| formula | symmetry | case | functional | remark | magnetic moment [μB/atom] | experimental value |
|---|---|---|---|---|---|---|
| HfCoLa₂O₆ | #225 | - | PBE | not the ground state; doubtful: the run may have ended in a false, metastable or unconverged electronic or spin state | 0.30 | - |
| CoFe | Cmmm | at 6 GPa | r2SCAN | - | 2.28 | CoFe (ordered CsCl type, Pm-3m) at ambient pressure: saturation moment per atom 2.5 μB (298 K, atomically ordered, approximate value) |
| NiFe | #166 | - | PW91 | - | 1.66 | Fe0.5Ni0.5 (alloy, Fm-3m): saturation moment per atom 1.65 μB (magnetisation) |
| CrNbO4 | I-4m2 | - | LDA+U | - | 0.50 | - |
| WVSe₂Te₂ | #187 | - | LDA | - | 0.10 | - |
| MnBr2 | P-3m1 | - | PBE | not the ground state | 1.67 | - |
| Co₁₁Rh | #25 | +3% biaxial strain in the (100) plane | PBEsol | - | 1.53 | - |
| HfVTe4 | - | sheet | LDA | - | 0.23 | - |
| Co5Ni2Cu | P3m1 | - | r2SCAN | - | 1.26 | - |
| AuCo | #166 | on the lattice of AgAu | AM05 | - | 0.95 | - |
| CrAgO₂ | #12 | +1.5% biaxial strain in the (010) plane, other dimensions held | LDA | - | 0.00 | - |
| Cr₃MgLiO₇ | #11 | - | r2SCAN | - | 0.58 | - |
| RuHfSr₂O₆ | #12 | +4.5% biaxial strain in the (001) plane, other dimensions held | r2SCAN | - | 0.20 | - |
| CoNi₂GeAl₂ | #99 | +2.4% uniaxial strain along [110], other dimensions held | PBE | - | 0.10 | - |
| TiYO₃ | #167 | - | PBE | - | 0.20 | TiYO3 (orthorhombic GdFeO3-type perovskite, Pnma): saturation moment per atom 0.16 μB (single crystal, magnetometry) |
| InCoCu₂F₇ | #74 | - | r2SCAN | - | 0.27 | - |
| TaVO₄ | #119 | -1% biaxial strain in the (110) plane | LAK | - | 0.33 | - |
| Sr4V3O10 | I4/mmm | +1% biaxial strain in the (001) plane, other dimensions held | PBE | - | 0.15 | - |
| Co₄Ba₂Ge₅ | #63 | - | PBE | - | 0.00 | - |
| V₂NbHfO₈ | #3 | - | r2SCAN | - | 0.25 | - |
| Ta2CrC3 | Immm | -2% biaxial strain in the (001) plane | PBE | - | 0.37 | - |
| AlNi₆Fe | #123 | - | r²SCAN+rVV10 | - | 0.79 | - |
| CuCo | #187 | +2.25% biaxial strain in the (10-10) plane, other dimensions held | PBEsol | - | 0.79 | - |
| Li4NiSi2O7 | Cc | - | PBE+U | - | 0.14 | - |